Computed values

1. Ni2VPO7 (Cm): HSE06 hybrid DFT calculated largest energy gap near the Fermi level 3.745 eV, calculated energy gap between occupied and unoccupied states 3.745 eV, maximum local spin moment 1.762 μB
2. ordered In0.8Al0.2P0.8As0.2 (I-4m2), Si_Al, 1/5 substitution: HSE06 hybrid DFT calculated largest energy gap near the Fermi level 1.350 eV, calculated energy gap between occupied and unoccupied states 0.000 eV
3. ordered Cs1.5Rb0.5AuP (Pm), neutral Au_Cs (site 1 of 3), 32-atom supercell: B3PW91 calculated largest energy gap near the Fermi level 1.862 eV, calculated energy gap between occupied and unoccupied states 1.862 eV
4. Ba3NiO4 (R-3c), Rh substituting for Ni, 1 in 4: GGA-PBEsol calculated largest energy gap near the Fermi level 0.325 eV, calculated energy gap between occupied and unoccupied states 0.000 eV
5. Ge3Si11 (Cm): GW (G0W0@r2SCAN) calculated largest energy gap near the Fermi level 1.083 eV, calculated energy gap between occupied and unoccupied states 1.083 eV
6. CaGaAlS4 (Cmcm): B1WC calculated largest energy gap near the Fermi level 2.700 eV, calculated energy gap between occupied and unoccupied states 2.700 eV
7. ordered Sn0.125Ge0.125Si0.75 (Amm2), C_Ge, 1/4 substitution: HSE06 hybrid DFT calculated largest energy gap near the Fermi level 0.355 eV, calculated energy gap between occupied and unoccupied states 0.355 eV
8. chalcopyrite CuAlTe2, Fe_Cu, 1/8 substitution: GGA-PBEsol calculated largest energy gap near the Fermi level 0.444 eV, calculated energy gap between occupied and unoccupied states 0.444 eV [experiment: undoped CuAlTe2 (chalcopyrite, I-42d): band gap 2.06 eV (300 K)]
9. LaNbO4 (I41/a), Ge_Nb, 1/8 substitution: HSE06 hybrid DFT calculated largest energy gap near the Fermi level 5.129 eV, calculated energy gap between occupied and unoccupied states 0.296 eV, total magnetic moment per cell 1 μB, maximum local spin moment 0.204 μB [experiment: undoped LaNbO4 (monoclinic fergusonite, C2/c): band gap 4.35 eV (powder, UV-vis diffuse reflectance)]
10. GeS, Al_Ge in a sheet, 1/16 substitution: GGA-PBEsol calculated largest energy gap near the Fermi level 1.580 eV, calculated energy gap between occupied and unoccupied states 0.421 eV
11. NaLaTl2I6 (R3), Li_Na, 1/4 substitution: HISS calculated largest energy gap near the Fermi level 4.367 eV, calculated energy gap between occupied and unoccupied states 4.367 eV
12. α-PbO2-type GeO2 (Pbcn): HSE06 hybrid DFT calculated largest energy gap near the Fermi level 4.071 eV, calculated energy gap between occupied and unoccupied states 4.071 eV [experiment: GeO2 (amorphous): optical gap 5.63 eV]
13. zinc-blende InP, Y_In, 1/16 substitution: GW (G0W0@r2SCAN) calculated largest energy gap near the Fermi level 1.529 eV, calculated energy gap between occupied and unoccupied states 1.529 eV [experiment: undoped InP (zinc blende, F-43m): band gap 1.34 eV (300 K)]
14. ordered AgTe0.5S0.5 (Pc), neutral V_Ag (next to 3 Ag, 1 S and 2 Te), 32-atom supercell: HSE06 hybrid DFT calculated largest energy gap near the Fermi level 0.922 eV, calculated energy gap between occupied and unoccupied states 0.000 eV
15. LiBa2ReN4 (P21/m), W_Re, 25% W doping: r2SCAN meta-GGA calculated largest energy gap near the Fermi level 1.669 eV, calculated energy gap between occupied and unoccupied states 0.418 eV
16. ordered In0.125Ga0.625Al0.25N (Cm), P_N (site 1 of 8), 1/16 substitution: SCAN+rVV10 calculated largest energy gap near the Fermi level 1.471 eV, calculated energy gap between occupied and unoccupied states 1.471 eV
17. chalcopyrite CuGaSe2, Tl_Ga, 25% Tl doping: N12-SX calculated largest energy gap near the Fermi level 0.779 eV, calculated energy gap between occupied and unoccupied states 0.779 eV [experiment: undoped CuGaSe2 (I-42d): band gap 1.63 eV]
18. InGaAl4P6 (P3m1), neutral V_P (site 4 of 6), 48-atom supercell: r2SCAN meta-GGA (remark: doubtful) calculated largest energy gap near the Fermi level 0.350 eV
19. ordered CdSn0.5Si0.5O3 (R3): DFT-LDA calculated largest energy gap near the Fermi level 1.583 eV, calculated energy gap between occupied and unoccupied states 1.583 eV
20. InGaZnO4 (R3m), Pt_In, 1/4 substitution: HSE06 hybrid DFT (remark: doubtful: the moment doesn't fit the electron count, so bands are partly filled on this k-mesh) calculated largest energy gap near the Fermi level 2.782 eV, calculated energy gap between occupied and unoccupied states 0.000 eV, total magnetic moment per cell 0.750 μB, maximum local spin moment 0.493 μB [experiment: undoped InGaZnO4 (phase not stated): band gap 3.4 eV]
21. ordered GaAs0.875Sb0.125 (Pm), neutral As_Ga (site 4 of 8), 32-atom supercell: r2SCAN+D3(BJ) calculated largest energy gap near the Fermi level 0.278 eV, calculated energy gap between occupied and unoccupied states 0.278 eV
22. Al3PO7 (R3m): DD-r2SCANH calculated largest energy gap near the Fermi level 9.517 eV, calculated energy gap between occupied and unoccupied states 9.517 eV
23. ordered Ga0.125Al0.875N (Amm2), neutral V_Ga, 64-atom supercell: GGA-PBEsol calculated largest energy gap near the Fermi level 3.143 eV, calculated energy gap between occupied and unoccupied states 0.000 eV
24. wurtzite ZnTe (P63mc), Mo substituting for Zn, 1 in 18: vdW-DF2 (remark: doubtful: a missing or small moment may come from starting with too little spin, or none) calculated largest energy gap near the Fermi level 0.798 eV, calculated energy gap between occupied and unoccupied states 0.167 eV [experiment: ZnTe (P63mc): band gap 2.3 eV (nanostructure, micro-photoluminescence of single nanowires at room temperature)]